First-principles data

K2MgSnTe4 in I-42m by HSE -> calculated widest gap near the Fermi level 1.767 eV, calculated gap between filled and empty levels 1.767 eV
CoTeMoO6 in P2_12_12 by rVV10 (remark: not the ground state) -> volume 13.3 Å³ per atom; vs experiment: volume = 13.04 Å³/atom (298 K, diffraction)
V3Pd2 in I4/mmm, Ti_V (13-fold site), site fraction 1/15 by r²SCAN -> lattice constant a 2.991 Å, lattice constant c 15.67 Å, mean distance from the doped site to its 13 nearest neighbours 2.768 Å, change in volume per atom 0.890 %
B3PAsSb in Cm, neutral P_As, supercell size: 36 atoms, reference: pure elements by GGA-PBEsol -> formation energy -0.67 eV
Ni3Cu2Al in P-3 by GGA-PBEsol -> density of states within about 0.4 eV of the Fermi level 0.910 states/eV per atom
Nb2S(100) in C2/m, film thickness 6.8 Å by r²SCAN+SOC -> density of states within about 0.2 eV of the Fermi level 0.586 states/eV per atom
Ni2As in Fm-3m, (111) surface, 12.5 Å film by HSE -> calculated band gap 0.00 eV
NbAgIn2 in P4/mmm, Cu substituting for Ag, 1 in 8 by GGA-PBEsol -> substitution energy 0.11 eV
TaW2Mo8(001) in C2/m, film thickness 11.9 Å by r²SCAN+SOC -> work function 3.98 eV
ZrTiSi2O8 in Cm, Nb substituting for Ti, 1 in 4 by optB88-vdW (remark: doubtful: it includes the strain energy of another functional's geometry) -> substitution energy 2.08 eV
MgZrRhGa in F-43m by r²SCAN (remark: doubtful: two programs disagree under PBEsol) -> refractive index at 589 nm 3.111
MgBe2N2(10-11) in P-3m1, film thickness 9.1 Å by GGA-PBEsol -> ionization energy 4.11 eV
Ta3Mo2 in I4/mmm, neutral H interstitial, 25-atom cell, Mo-rich by LDA (remark: doubtful: it includes the strain energy of another functional's geometry) -> formation energy -0.65 eV
La2PtAuZn4 in Amm2, Co_Pt, site fraction 1/4 by MS-PBEl (remark: doubtful: it includes the strain energy of another functional's geometry) -> substitution energy 2.22 eV
Zr3HfTi2Pd6 in Cmmm by GGA-PBEsol -> bulk modulus 154 GPa
Y5IrRhO12 in C2 by SevenNet-0 (machine-learned potential) -> formation energy -2.65 eV per atom
Ti6N2O(10-10) in P-31m, film thickness 4.5 Å by HSE -> work function 3.27 eV
FeNi2GeO6 in R3, neutral Vac_Fe, 40-site supercell by r²SCAN -> mean outward shift of the defect site's first shell of neighbours 0.107 Å, largest shift of a host atom 0.150 Å
FePt3 in P4/mmm, V substituting for Fe, 1 in 8 by GGA-PBEsol -> density of states within about 0.4 eV of the Fermi level 0.955 states/eV per atom, spin polarisation near the Fermi level -4.32 %, net spin moment of the cell 4.811 μB, largest spin moment on one atom 3.315 μB
CaGa2SnO6 in R-3 by SevenNet-0 (machine-learned potential) -> shear modulus (Hill average) 49.10 GPa, Young's modulus (Hill average) 127.6 GPa, elastic constant C11 243.1 GPa, elastic constant C12 105.0 GPa, elastic constant C13 48.03 GPa, elastic constant C33 132.0 GPa
SrZn2Al6 in P4/mmm by r²SCAN -> density of states within about 0.4 eV of the Fermi level 0.383 states/eV per atom
AgGaOS in P21/c, (001) surface, 8.7 Å film by HSE -> calculated band gap 2.90 eV
Mg2HgZnSe4 in I-42m by SCAN+rVV10 -> electron effective mass 0.14 electron masses
TaV2Si6(001) in C222, film thickness 12.8 Å by r²SCAN -> surface energy 2.29 J/m²